We ran r2SCAN meta-GGA on a Fe atom occupying a Sn lattice site in stannite-type copper cadmium tin selenide (1 in 4) and found that its a is 5.809 Å, its c-axis length is 11.41 Å, its average distance from the dopant site to its 4 nearest neighbors is 2.403 Å and its per-atom volume change ΔV/V_0 is -2.037 %.
We ran r2SCAN meta-GGA on Al substituting for Si (site 2 of 2) in Ti5Si4 (P41212) (1 in 16) and found that its a is 6.705 Å, its c-axis length is 12.17 Å, its average distance from the dopant site to its 9 nearest neighbors is 2.690 Å and its per-atom volume change ΔV/V_0 is 0.746 %.
We ran r2SCAN meta-GGA on Pb substituting for Al in SrNiAl2 (R-3m) (1 in 16) and found that its a is 4.205 Å, its c-axis length is 17.42 Å, its average distance from the dopant site to its 6 nearest neighbors is 2.807 Å and its per-atom volume change ΔV/V_0 is 1.356 %.
We ran r2SCAN meta-GGA on VIr2Co (P4/mmm, no. 123) and found that its a is 3.764 Å and its c-axis length is 3.612 Å.
We ran r2SCAN meta-GGA on CsVSSe2 (P-1) and found that its a is 6.078 Å, its lattice constant b is 7.523 Å, its c-axis length is 7.999 Å, its crystallographic density D_x is 4.134 g/cc, its ⟨d_NN⟩ is 2.537 Å and its minimum interatomic distance is 2.214 Å.
We ran r2SCAN meta-GGA on a Rb atom occupying a Ba lattice site in Ba2ThAg2Se5 (C2/m, no. 12) (1 in 6) and found that its a is 14.61 Å, its lattice constant b is 4.399 Å, its c-axis length is 10.29 Å, its average distance from the dopant site to its 7 nearest neighbors is 3.480 Å and its per-atom volume change ΔV/V_0 is 0.409 %.
We ran r2SCAN meta-GGA on Ru3Rh2CoAl6 (Immm, no. 71) and found that its a is 4.176 Å, its lattice constant b is 5.917 Å and its c-axis length is 12.53 Å.
When Sn substituting for Ga in Heusler Co2MnGa (Fm-3m) (1 in 8) is calculated with DFT (PBEsol), the a is 5.669 Å, the average distance from the dopant site to its 8 nearest neighbors is 2.517 Å and the per-atom volume change ΔV/V_0 is 1.886 %.
When a B atom occupying a C lattice site (site 4 of 6) in Zr2Ta2AlC3 (P3m1, no. 156) (1 in 24) is calculated with r2SCAN meta-GGA, the a is 3.223 Å, the c-axis length is 24.81 Å, the average distance from the dopant site to its 6 nearest neighbors is 2.291 Å and the per-atom volume change ΔV/V_0 is 0.321 %.
We ran r2SCAN meta-GGA on Cu substituting for Pt (4-fold site) in Ca2TiPt3Si4 (C222) (1 in 9) and found that its a is 5.811 Å, its lattice constant b is 5.813 Å, its c-axis length is 10.50 Å, its average distance from the dopant site to its 4 nearest neighbors is 2.532 Å and its per-atom volume change ΔV/V_0 is -0.041 %.
When CaCoTeO6 (P312) is calculated with r2SCAN meta-GGA, the a is 5.001 Å and the c-axis length is 5.066 Å.
We ran r2SCAN meta-GGA on Zn substituting for Ga in GaAlB2As4 (Amm2) (1 in 4) and found that its a is 3.618 Å, its lattice constant b is 7.283 Å, its c-axis length is 10.90 Å, its average distance from the dopant site to its 4 nearest neighbors is 2.396 Å and its per-atom volume change ΔV/V_0 is -0.529 %.
We ran r2SCAN+rVV10 on SiSb4Te7 (P-3m1, no. 164) and found that its a is 4.246 Å and its c-axis length is 24.14 Å.
When Br substituting for S in Cd3STe2 (Imm2) (1 in 5) is calculated with r2SCAN meta-GGA, the a is 4.555 Å, the lattice constant b is 13.56 Å, the c-axis length is 6.334 Å, the average distance from the dopant site to its 4 nearest neighbors is 2.936 Å and the per-atom volume change ΔV/V_0 is 3.107 %.
We ran r2SCAN meta-GGA on a S atom occupying an O lattice site in pyrite-type ruthenium dioxide (1 in 32) and found that its a is 4.869 Å, its average distance from the dopant site to its 3 nearest neighbors is 2.130 Å and its per-atom volume change ΔV/V_0 is 1.905 %.
We ran HSE06 hybrid DFT on MgCdZn2Te4 (R3m, no. 160) and found that its a is 4.468 Å, its c-axis length is 44.06 Å, its crystallographic density D_x is 5.087 g/cc, its ⟨d_NN⟩ is 2.703 Å and its minimum interatomic distance is 2.657 Å.
When MgYPdAg (F-43m, no. 216) is calculated with r2SCAN meta-GGA, the a is 6.842 Å, the crystallographic density D_x is 6.793 g/cc, the ⟨d_NN⟩ is 2.962 Å and the minimum interatomic distance is 2.962 Å.
When a P atom occupying a N lattice site (next to 3 Ca, 2 Hf and 1 Ta) in Ca2HfTaN4 (P2/m, no. 10) (1 in 16) is calculated with r2SCAN meta-GGA, the a is 5.637 Å, the lattice constant b is 3.251 Å, the c-axis length is 5.934 Å, the average distance from the dopant site to its 6 nearest neighbors is 2.489 Å and the per-atom volume change ΔV/V_0 is 3.619 %.
When SrRu2O6 (P-31m, no. 162) is calculated with r2SCAN meta-GGA, the a is 5.266 Å and the c-axis length is 5.119 Å. Experimentally, SrRu2O6 (P-31m) has a = 5.206, c = 5.235 Å (295 K, powder diffraction).
When Be substituting for Si in MgCu2SiS4 (Pmn21) (1 in 4) is calculated with r2SCAN meta-GGA, the a is 7.462 Å, the lattice constant b is 6.422 Å, the c-axis length is 6.181 Å, the average distance from the dopant site to its 4 nearest neighbors is 2.106 Å and the per-atom volume change ΔV/V_0 is -0.642 %.
When a Mn atom occupying a Ni lattice site in Zr3IrNi2Zn3 (P-62m, no. 189) (1 in 6) is calculated with r2SCAN meta-GGA, the a is 7.077 Å, the c-axis length is 3.301 Å, the average distance from the dopant site to its 9 nearest neighbors is 2.650 Å and the per-atom volume change ΔV/V_0 is 0.130 %.
We ran r2SCAN meta-GGA on ZrTiSi (P4/nmm, no. 129) and found that its a is 3.796 Å, its c-axis length is 7.338 Å, its crystallographic density D_x is 5.250 g/cc, its ⟨d_NN⟩ is 2.713 Å and its minimum interatomic distance is 2.678 Å.
When MgNiN (P42/mmc) is calculated with DFT (PBEsol), the a is 3.460 Å and the c-axis length is 5.915 Å.
When a P atom occupying an O lattice site (site 4 of 4) in strontium dialuminate (C2/c, no. 15) (1 in 14) is calculated with HSE06 hybrid DFT, the a is 13.47 Å, the lattice constant b is 9.122 Å, the c-axis length is 5.569 Å, the average distance from the dopant site to its 3 nearest neighbors is 2.415 Å and the per-atom volume change ΔV/V_0 is 3.696 %.
We ran DFT (PBEsol) on Li2PbSnS2Se2 (P2) and found that its a is 6.809 Å, its lattice constant b is 6.840 Å, its c-axis length is 7.940 Å, its crystallographic density D_x is 5.046 g/cc, its ⟨d_NN⟩ is 2.516 Å and its ∠(a, c) of the conventional cell is 90.02 °.
We ran DFT (PBEsol) on Li substituting for Sn (next to 6 Te) in Sn6SSeTe4 (P-3m1) (1 in 18) and found that its a is 4.314 Å, its average distance from the dopant site to its 6 nearest neighbors is 3.034 Å and its per-atom volume change ΔV/V_0 is -1.433 %.
We ran DFT (PBEsol) on a (010) film of LaIrAl (about 8 Å thick (on the ordered crystal's own axes)) and found that its a is 7.098 Å, its lattice constant b is 8.120 Å, its ⟨d_NN⟩ is 2.627 Å and its z_max − z_min of the atomic positions is 6.583 Å.
When a Pb atom occupying an Ag lattice site in AgHg2TlS4 (I-42m, no. 121) (1 in 4) is calculated with r2SCAN meta-GGA, the a is 6.014 Å, the c-axis length is 11.84 Å, the average distance from the dopant site to its 4 nearest neighbors is 2.829 Å and the per-atom volume change ΔV/V_0 is 3.441 %.
We ran r2SCAN meta-GGA on a Mn atom occupying a Si lattice site (next to 2 Ge and 2 Sn) in ordered Sn0.375Ge0.375Si0.25 (Pmm2, no. 25) (1 in 8) and found that its a is 4.204 Å, its lattice constant b is 4.222 Å, its c-axis length is 11.98 Å, its average distance from the dopant site to its 4 nearest neighbors is 2.573 Å and its per-atom volume change ΔV/V_0 is 0.469 %.
We ran r2SCAN meta-GGA on 2H-silver aluminate and found that its a is 2.879 Å, its c-axis length is 12.25 Å, its crystallographic density D_x is 6.299 g/cc, its ⟨d_NN⟩ is 1.965 Å and its Ag–neighbour distance averaged over the 2 closest atoms is 2.110 Å. In the lab, it shows a = 2.896, c = 12.219 Å (2H, single crystal, X-ray diffraction).
When a Nb atom occupying a vanadium lattice site (next to 6 Se) in Hf3V2Se9Te (P3m1, no. 156) (1 in 6) is calculated with r2SCAN+D3(BJ), the a is 3.671 Å, the c-axis length is 30.95 Å, the average distance from the dopant site to its 6 nearest neighbors is 2.606 Å and the per-atom volume change ΔV/V_0 is 0.744 %.
We ran r2SCAN meta-GGA on CsRu2P2 (I4/mmm) and found that its a is 4.032 Å, its c-axis length is 14.11 Å, its crystallographic density D_x is 5.747 g/cc, its ⟨d_NN⟩ is 2.588 Å and its P–neighbour distance averaged over the 4 closest atoms is 2.300 Å.